{"compound": "NbVO4", "space_group": "C2/c", "method": "r2SCAN+U", "effective electron mass at 8° to the a* axis [m0]": 1.8, "electron effective mass along the b axis [m0]": 4.8, "electron effective mass in a direction tilted 8 degrees from the c axis [m0]": 7.1}
{"compound": "monoclinic Na2H2Se", "space_group": "No. 15", "method": "DFT (r2SCAN)", "electron effective mass along the b axis [m0]": 0.34, "electron effective mass at 8° from the normal to the ab plane [m0]": 0.35, "conduction-band effective mass at 8° from the a axis [m0]": 0.65}
{"compound": "KBe2ScCl8", "space_group": "R-3", "method": "r2SCAN+rVV10", "m_e* (∥ ab) [m0]": 5.5}
{"compound": "trigonal Cs3RbK2Bi2", "space_group": "No. 156", "method": "r2SCAN+rVV10", "m_e* (∥ ab) [m0]": 0.17, "electron mass parallel to the c-axis [m0]": 0.15}
{"compound": "monoclinic vanadyl phosphate", "space_group": "No. 15", "method": "DFT (r2SCAN)", "electron effective mass in a direction tilted 5 degrees from the c axis [m0]": 0.63, "effective electron mass at 5° to the a* axis [m0]": 1.5, "electron effective mass along the b axis [m0]": 5.7}
{"compound": "AgTaS3", "space_group": "P21/m", "method": "r2SCAN+rVV10", "electron effective mass along the b axis [m0]": 0.31, "conduction-band effective mass at 2° from the a axis [m0]": 0.38, "electron effective mass at 2° from the normal to the ab plane [m0]": 2.9}
{"compound": "C18H30Cl2O2P2PtS2", "space_group": "P-1", "method": "r2SCAN+rVV10", "effective mass of electrons at an angle of 2° to [101] [m0]": 1.4, "effective mass of electrons at an angle of 21° to [1−1−1] [m0]": 7.6}
{"compound": "C18H30CdN4O6S2", "space_group": "P-1", "method": "r2SCAN+rVV10", "effective electron mass at 3° to the a* axis [m0]": 20}
{"compound": "calcioaravaipaite (Ca2PbAlF9)", "method": "r2SCAN+rVV10", "effective mass of electrons at an angle of 8° to [1−10] [m0]": 1.1, "effective mass of electrons at an angle of 8° to [110] [m0]": 1.3}
{"compound": "NASICON Na4Zr2Si3O12", "method": "DFT (r2SCAN)", "m_e* (∥ ab) [m0]": 0.57, "electron mass parallel to the c-axis [m0]": 0.64}
{"compound": "monoclinic BaMnV2O8", "space_group": "No. 12", "method": "r2SCAN+U", "electron effective mass along the b axis [m0]": 1.7, "conduction-band effective mass at 17° from the a axis [m0]": 6.0, "electron effective mass at 17° from the normal to the ab plane [m0]": 11}
{"compound": "GaSe2", "space_group": "P1", "method": "r2SCAN+rVV10", "effective mass of electrons at an angle of 17° to [11−1] [m0]": 0.15, "effective mass of electrons at an angle of 16° to [1−1−1] [m0]": 0.71, "effective mass of electrons at an angle of 19° to [101] [m0]": 0.84}
{"compound": "monoclinic Sr2ZnRhO6", "space_group": "No. 14", "method": "DFT (r2SCAN)", "electron effective mass at 5° from the normal to the ab plane [m0]": 1.3, "conduction-band effective mass at 5° from the a axis [m0]": 2.4, "electron effective mass along the b axis [m0]": 2.4}
{"compound": "RaPtTeO6", "space_group": "P312", "method": "DFT (r2SCAN)", "m_e* (∥ ab) [m0]": 1.3, "electron mass parallel to the c-axis [m0]": 7.0}
{"compound": "rhombohedral thallium bismuth selenide", "space_group": "No. 166", "method": "r2SCAN+rVV10", "m_e* (∥ ab) [m0]": 0.14, "electron mass parallel to the c-axis [m0]": 0.16}
{"compound": "trigonal AlGeTe3", "space_group": "No. 162", "method": "r2SCAN+rVV10", "m_e* (∥ ab) [m0]": 0.33, "electron mass parallel to the c-axis [m0]": 0.57}
{"compound": "trigonal CsKTl2Te2", "space_group": "No. 164", "method": "r2SCAN+rVV10", "m_e* (∥ ab) [m0]": 0.36, "electron mass parallel to the c-axis [m0]": 1.0}
{"compound": "CuAu-ordered copper indium sulfide", "method": "DFT (r2SCAN)", "m_e* (∥ ab) [m0]": 0.11, "electron mass parallel to the c-axis [m0]": 0.093, "lab value": "CuInS2 (I-42d): electron mass = 0.16 m_e"}
{"compound": "rhombohedral BaEu2V2O8", "space_group": "No. 166", "method": "DFT (r2SCAN)", "m_e* (∥ ab) [m0]": 2.8, "electron mass parallel to the c-axis [m0]": 2.1}
{"compound": "CdSb2F12", "space_group": "P-1", "method": "r2SCAN+rVV10", "m_e* at 15° from the (010) plane normal [m0]": 0.60, "conduction-band effective mass at 7° from the a axis [m0]": 0.65, "electron effective mass at 4° from the normal to the ab plane [m0]": 0.76}
{"compound": "LiC4PN4F2", "space_group": "Pbcm", "method": "DFT (r2SCAN)", "electron effective mass along the b axis [m0]": 2.6, "electron mass parallel to the c-axis [m0]": 4.5, "effective electron mass in the a direction [m0]": 5.4}
{"compound": "monoclinic Rb(O2)3", "space_group": "No. 15", "method": "DFT (r2SCAN)", "effective electron mass at 8° to the a* axis [m0]": 0.95, "electron effective mass in a direction tilted 8 degrees from the c axis [m0]": 4.1, "electron effective mass along the b axis [m0]": 9.4}
{"compound": "orthorhombic RbTlPb2F6", "space_group": "No. 38", "method": "DFT (r2SCAN)", "effective electron mass in the a direction [m0]": 0.51, "electron mass parallel to the c-axis [m0]": 0.84, "electron effective mass along the b axis [m0]": 1.1}
{"compound": "monoclinic InRuO4", "space_group": "No. 13", "method": "DFT (r2SCAN)", "electron effective mass in a direction tilted 16 degrees from the c axis [m0]": 1.9, "effective electron mass at 16° to the a* axis [m0]": 2.9, "electron effective mass along the b axis [m0]": 6.7}
{"compound": "CdAt2", "space_group": "P-3m1", "method": "r2SCAN+rVV10", "m_e* (∥ ab) [m0]": 0.14, "electron mass parallel to the c-axis [m0]": 0.15}
{"compound": "BaMg2Sn2O7", "space_group": "I4/mmm", "method": "DFT (r2SCAN)", "m_e* (∥ ab) [m0]": 0.30, "electron mass parallel to the c-axis [m0]": 0.41}
{"compound": "tetragonal CuMg30NiO32", "space_group": "No. 123", "method": "r2SCAN+U", "electron mass parallel to the c-axis [m0]": 46}
{"compound": "rhombohedral Li7TaO6", "space_group": "No. 146", "method": "DFT (r2SCAN)", "m_e* (∥ ab) [m0]": 2.9, "electron mass parallel to the c-axis [m0]": 16}
{"compound": "triclinic K2UCl6", "space_group": "No. 2", "method": "r2SCAN+U", "effective mass of electrons at an angle of 10° to [1−10] [m0]": 12}
{"compound": "Ba3FeNb2O9", "space_group": "C2/m", "method": "r2SCAN+U", "electron effective mass along the b axis [m0]": 0.83, "effective mass of electrons at an angle of 8° to [101] [m0]": 0.95, "electron effective mass in a direction tilted 27 degrees from the c axis [m0]": 1.5}
{"compound": "BrCl", "space_group": "Cmcm", "method": "r2SCAN+rVV10", "electron mass parallel to the c-axis [m0]": 1.1, "electron effective mass along the b axis [m0]": 1.8, "effective electron mass in the a direction [m0]": 7.1}
{"compound": "monoclinic K3TeF7", "space_group": "No. 8", "method": "DFT (r2SCAN)", "electron effective mass in a direction tilted 6 degrees from the c axis [m0]": 1.2, "electron effective mass along the b axis [m0]": 3.4, "effective electron mass at 6° to the a* axis [m0]": 7.0}